First-principles data

We ran Stillinger-Weber (force field) on beta-HgS (F-43m) (at p = 1 GPa) and found that its mean atomic volume is 24.8 A^3/atom. Experiment gives HgS (F-43m) at ambient pressure a volume of 25.05 Å³/atom (diffraction).